Co$_2$PF (space group R$\bar{3}$m, #166); CHGNet 0.3.0 (machine-learned potential) (remark: doubtful: it relaxed to a cell whose proportions differ from the given one's by over 8%); shear modulus (Hill average) 14.04 GPa; Young's modulus (Hill average) 40.31 GPa; elastic constant C11 109.3 GPa; elastic constant C12 70.79 GPa; elastic constant C13 116.4 GPa; elastic constant C33 295.2 GPa
B2 AlNi (space group Pm-3m), +4.5% biaxial strain in the (111) plane, other dimensions held; WC; computed band gap 0.00 eV; vs observed: unstrained AlNi (CsCl structure, Pm-3m): band gap = 0 eV (metallic, no gap)
Zr$_2$WMo$_3$N$_6$ (space group P3m1, #156); PET-OMat-S (machine-learned potential); volume 10.8 Å³/atom
SnSiO$_4$ (space group Cmmm, #65), (010) in-plane biaxial strain of -0.75%; PBE0@PBE; computed smallest direct gap 4.963 eV
HfSSe, freestanding sheet, under an in-plane biaxial strain of +2.4%; HSE06@PBE; computed band gap 1.88 eV
Ag$_5$Ge$_2$ (space group R$\bar{3}$m, #166), (10$\bar{1}$0) in-plane biaxial strain of +0.5%; GGA-PBEsol; strain normal to the (10-10) plane -0.700 %
TaNb3AsP3 (space group Pmm2), +0.75% uniaxial strain along [100]; GGA-PBEsol; volume 16.0 Å³/atom
Al$_3$AsSb$_2$ (space group P3m1, #156), [0001], [1$\bar{1}$00] shear strain component = +4.5%; PBEsol+D3; energy relative to the unstrained cell 4.789 meV/atom; shear stress 1.298 GPa
LaScO$_3$ (space group P3m1, #156), pressure: 3 GPa; r²SCAN; computed smallest direct gap 4.337 eV; vs observed: LaScO3 (Pnma) at ambient pressure: band gap = 6.0 eV (onset of optical conductivity)
Y$_2$Se$_2$HI (space group Pmm2, #25), (010) in-plane biaxial strain of +1.5%; GGA-PBEsol; energy relative to the unstrained cell 2.718 meV/atom; mean in-plane stress, positive in tension 1.303 GPa
BaAl$_2$ZrO$_6$ (space group R32, #155); RPBE+U; computed smallest direct gap 3.140 eV
VMn$_2$Sn (space group Fm$\bar{3}$m, #225); GGA-PBEsol; density 8.858 g/cm³; mean distance to the nearest neighbour 2.572 Å; lattice constant a 5.940 Å; mean distance from the Sn site to its 8 nearest neighbours 2.572 Å
AgCu$_3$Ni$_2$Sn$_2$ (space group Amm2, #38); MACE-MPA-0 (machine-learned potential) (remark: without LO-TO splitting); top optical phonon 197 cm-1
AgFeO$_2$ (space group Cmcm, #63), +3% strain applied along the [100] axis; r²SCAN+rVV10; net moment 0.00 μB/atom
ReTe$_2$ (space group Pa$\bar{3}$, #205), (110) in-plane biaxial strain of +1.6%; GGA-PBE; net moment 0.26 μB/atom
stannite-type Cu$_2$ZnGeSe$_4$; GGA-PBE; lattice constant a 5.660 Å; lattice constant c 11.31 Å; density 5.325 g/cm³; mean distance to the nearest neighbour 2.434 Å; shortest distance from Zn to its first shell of neighbours 2.511 Å; longest distance from Zn to its first shell of neighbours 2.511 Å; vs observed: a = 5.61 Å (reported as stannite, Cu/Zn disorder likely, X-ray diffraction), density = 5.5 g/cm³ (tetragonal stannite, observed)
W3MoGeSi7 (space group Cm), +3.6% biaxial strain in the (001) plane, other dimensions held; GGA-PBEsol; density of states within about 0.4 eV of the Fermi level 0.171 states/eV per atom; energy relative to the unstrained cell 55.49 meV/atom; mean in-plane stress, positive in tension 16.74 GPa
GaIn5N6 (space group P3m1), +1.2% uniaxial strain along [0001]; GFN1-xTB (tight binding); volume 16.6 Å³/atom
Co$_3$InO$_6$ (space group R3, #146); WC (remark: doubtful); mean electron mass 4.02 m_e
La$_3$YO$_6$ (space group Pm, #6), (001) in-plane biaxial strain of -0.5%; SCAN; mean electron mass 1.23 m_e
Ta$_2$O$_5$ (space group Cmmm, #65), optimized from a Cmmm geometry; GGA-PBE (remark: without LO-TO splitting); top optical phonon 827 cm-1
HfTi2VO8 (space group Pmmm), +2% uniaxial strain along [001]; GGA-PBEsol; net moment 0.08 μB/atom
wurtzite ZnTe (space group P63mc); PBE0@PBE; computed band gap 2.66 eV; vs observed: ZnTe (P63mc): band gap = 2.3 eV (nanostructure, micro-photoluminescence of single nanowires at room temperature)
ScGa$_3$N$_4$ (space group P$\bar{6}$m2, #187), pressure: 1.5 GPa; r²SCAN; computed band gap 1.36 eV